Simulation summary

As2Ge2Te5 (space group P-3m1) by HSEsol → theoretical smallest direct gap 0.658 eV
anti-K2NiF4-type As2Ca4O by DFT (LDA) → theoretical smallest direct gap 1.326 eV
CdO3Sn (space group R32), +1.5% biaxial strain parallel to (11-20) by PBE0@PBE → theoretical smallest direct gap 2.584 eV; vs experiment: unstrained CdO3Sn (Pnma): optical gap = 3.0 eV (at an unstated temperature)
21R-SiC (space group R3m), +0.5% biaxial strain in the (11-20) plane by PBE+D3 → theoretical smallest direct gap 2.920 eV; vs experiment: unstrained SiC (cubic, F-43m): smallest direct gap = 6.0 eV (300 K)
ordered Ga0.5Al0.5N (space group P3m1) by DFT-PBEsol → theoretical smallest direct gap 2.839 eV
GeO2 (space group P63/mmc) by PBE+D3(BJ) → theoretical smallest direct gap 2.849 eV; vs experiment: GeO2 (rutile, P42/mnm): band gap = 4.68 eV (10 K, optical absorption)
scheelite-type O4VY by PBE0 → theoretical smallest direct gap 5.092 eV; vs experiment: O4VY (I41/amd): optical gap = 3.7 eV (powder, 295 K, inflection point of the photoluminescence excitation edge)
Mg2O3Zn (space group I4/mmm), +4.5% shear deformation between [001] and [110] by DFT (r2SCAN) → theoretical smallest direct gap 3.981 eV
CdHfO3 (space group C2/m) by optB86b-vdW → theoretical smallest direct gap 2.965 eV
GaAl5As6 (space group P3m1) by revPBE → theoretical smallest direct gap 1.253 eV
SnGe3O8 (space group Immm) by HSE06@PBE → theoretical smallest direct gap 3.005 eV
ordered Hf0.25Zr0.5Ti0.25O2 (space group Pm), +3.6% shear deformation between [010] and [100] by hybrid DFT (HSE06) → theoretical smallest direct gap 3.974 eV
Mg2OsH6 (space group Fm-3m), +1.5% biaxial strain in the (111) plane by HSE06@PBE → theoretical smallest direct gap 4.585 eV
HfSe6TiZr, isolated sheet by hybrid DFT (HSE06) (remark: doubtful: the step to a band edge, which was taken from another method's bands, may not hold here) → theoretical smallest direct gap 1.347 eV
CuGaSSe (space group Cc) by DFT-PBE → theoretical smallest direct gap 0.523 eV; vs experiment: CuGaSSe (I-42d): band gap = 2.08 eV (experimental value quoted from Samanta)
monoclinic O2Zr, -4.5% biaxial strain parallel to (001) by HSE06@PBE → theoretical smallest direct gap 6.094 eV; vs experiment: unstrained O2Zr (monoclinic, P21/c): smallest direct gap = 5.3 eV (electron energy loss spectroscopy)
wurtzite InP (space group P6_3mc) by DFT-PBE → theoretical smallest direct gap 0.502 eV; vs experiment: InP (P63mc): band gap = 1.42 eV (nanostructure, 300 K, photoluminescence)
Al3InP4 (space group P-43m), +1% biaxial strain in the (001) plane, other dimensions held by GW (G0W0 from PBE) → theoretical smallest direct gap 2.252 eV
CuPt-ordered In0.5Ga0.5Sb (space group R3m) by r2SCANh → theoretical smallest direct gap 0.302 eV; vs experiment: In0.5Ga0.5Sb (alloy, F-43m): band gap = 0.34 eV
C40 CrSi2 (space group P6222) by hybrid DFT (HSE06) → theoretical smallest direct gap 1.457 eV; vs experiment: smallest direct gap = 0.67 eV (optical absorption)
antifluorite Mg2Si by GW (G0W0 from PBE) → theoretical smallest direct gap 2.353 eV; vs experiment: smallest direct gap = 2.1 eV (fluorite, Γ15 to Γ1 transition, from optical spectra)
N2OTi2 (space group Cmc2_1) by GW (G0W0 from PBEsol) → theoretical smallest direct gap 3.534 eV
SiO2 (space group P6222), -1% biaxial strain in the (11-20) plane by DFT-PBEsol → theoretical smallest direct gap 5.889 eV; vs experiment: unstrained SiO2 (P42/mnm): optical gap = 8.75 eV (single crystal, 290 K, optical absorption threshold)
ordered BaZr0.5Ti0.5O3 (space group Fm-3m) by hybrid DFT (HSE06) → theoretical smallest direct gap 3.879 eV